Simulation summary

beta-MgMoO4 [C2/m] was studied in PBEsol, where its lattice constant a equals 10.294 Å, its lattice constant b equals 9.289 Å, its lattice constant c equals 7.045 Å and its cell angle β equals 107.03 degrees.
Within LDA, perovskite YTiO3 [Pnma] is found to have an elastic constant C33 of 308 GPa, an elastic constant C44 of 70.0 GPa and an elastic constant C66 of 101 GPa.
Within RPBE, RbBiGeS4 [P21/c] (remark: it relaxed far from the starting structure) is found to have a volume of 34 Å³ per atom. In experiments on it, the volume is 27.41 Å³/atom (153 K, diffraction).
3C-SiC [F-43m] was studied in vdW-DF2, where its lattice constant a equals 4.424 Å. Experimentally, it has a = 4.358 Å (β).